First-principles data

TlCu2F5 (C2/c) by r2SCAN meta-GGA => net magnetization 0.0 Bohr magnetons per atom
rubidium bismuth gold oxide (Rb2BiAuO4) (P-1, #2) by r2SCAN meta-GGA => net magnetization 0.0 Bohr magnetons per atom
TlCrF3 (C2221) by r²SCAN+U => net magnetization 0.0 Bohr magnetons per atom
cadmium manganite (I4_1/a, #88) by r2SCAN meta-GGA => net magnetization 0.0 Bohr magnetons per atom
manganese thiochromite (C2/m, #12) by r²SCAN+rVV10 => net magnetization 0.0 Bohr magnetons per atom [experiment: MnCr2S4 (Fd-3m): saturation moment per atom = 0.1757 μB (single crystal, 1.8 K, SQUID magnetometry)]
tantalum tungsten oxide (TaW3O8) (P3m1, #156) by r2SCAN meta-GGA => net magnetization 0.0 Bohr magnetons per atom
intermetallic CeNiSn (Pnma, #62) by r2SCAN meta-GGA => net magnetization 0.0 Bohr magnetons per atom
BiAgSiTe4 (I-4, #82) by r²SCAN+rVV10 => net magnetization 0.0 Bohr magnetons per atom
TlCN (R3m, #160) by r²SCAN+rVV10 => net magnetization 0.0 Bohr magnetons per atom
lithium gold oxide (LiAuO2) (I4_122, #98) by r2SCAN meta-GGA => net magnetization 0.0 Bohr magnetons per atom
VSbO4 (I41md) by PBE+U (remark: the magnetic order is undecided) => net magnetization 0.3 Bohr magnetons per atom
LaCd2O6As (Cmc2_1, #36) by r2SCAN meta-GGA => net magnetization 0.0 Bohr magnetons per atom
Hf2Fe3Ge (P63/mmc) by r2SCAN meta-GGA => net magnetization 0.8 Bohr magnetons per atom
cesium arsenide (Cs3As7) (P2_1/m, #11) by DFT (PBEsol) => net magnetization 0.0 Bohr magnetons per atom
Ba3Al4 (Immm) by r2SCAN meta-GGA => net magnetization 0.1 Bohr magnetons per atom
manganese iron tantalum oxide (Mn2FeTaO6) (R3, #146) by r²SCAN+U => net magnetization 0.0 Bohr magnetons per atom
tungsten rhenium carbide (W3ReC3) (P3m1, #156) by r²SCAN+rVV10 => net magnetization 0.0 Bohr magnetons per atom
cesium lithium yttrium oxide (CsLi2YO3) (P6_3mc, #186) by r2SCAN meta-GGA => net magnetization 0.0 Bohr magnetons per atom
thorium osmium silicide (ThOs3Si2) (P6/mmm, #191) by r2SCAN meta-GGA => net magnetization 0.0 Bohr magnetons per atom
bismuth nickel oxide (Bi2Ni5O12) (C2/m, #12) by r²SCAN+rVV10 => net magnetization 0.0 Bohr magnetons per atom
beryllium manganese oxide (BeMnO2) (Pna2_1, #33) by r2SCAN meta-GGA => net magnetization 0.0 Bohr magnetons per atom
silver barium titanium selenide (Ag2BaTiSe4) (I222, #23) by DFT (PBE) => net magnetization 0.0 Bohr magnetons per atom
hexagonal lithium peroxide by r²SCAN+U => net magnetization 0.0 Bohr magnetons per atom
lithium orthoniobate (P-43m, #215) by HSE06 hybrid DFT => net magnetization 0.0 Bohr magnetons per atom